Simulation summary

Q: What does TM give for the magnesium gold antimonide MgAuSb [F$\bar{4}$3m] (ε$_{biax}$ = +1% in the (001) plane)?
A: The volume is 22 Å³ per atom.

Experiment gives unstrained LaAlO3 (Pm-3m) a volume of 11.11 Å³/atom (diffraction).
Task: estimate the PBEsol+D3(BJ) result for cubic LaAlO$_3$ [Pm$\bar{3}$m] (ε$_{biax}$ = -2% in the (001) plane).
Answer: volume 10 Å³ per atom

Q: What does MACE-MPA-0+D3(BJ) (machine-learned potential) give for the lanthanum yttrium scandium oxide La$_3$Y$_2$ScO$_9$ [P3m1]?
A: The volume is 14 Å³ per atom.

Q: What does r2SCAN+rVV10 give for CS$_2$ [Pbcn]?
A: The volume is 26 Å³ per atom.

Task: estimate the PBEsol result for Ba$_2$Cd$_2$Sb$_2$O [I4/mmm].
Answer: volume 28 Å³ per atom

Task: estimate the PET-OMat-S (machine-learned potential) result for the tantalum germanide Ta$_2$Ge [I4/mmm].
Answer: volume 17 Å³ per atom

Task: estimate the PBEsol result for Hg$_3$Zn$_3$Se$_4$Te$_2$ [P3m1].
Answer: volume 27 Å³ per atom

Task: estimate the rev-vdW-DF2 result for the tin molybdenum selenide SnMoSe$_4$ [Cm] (under 8 GPa).
Answer: volume 20 Å³ per atom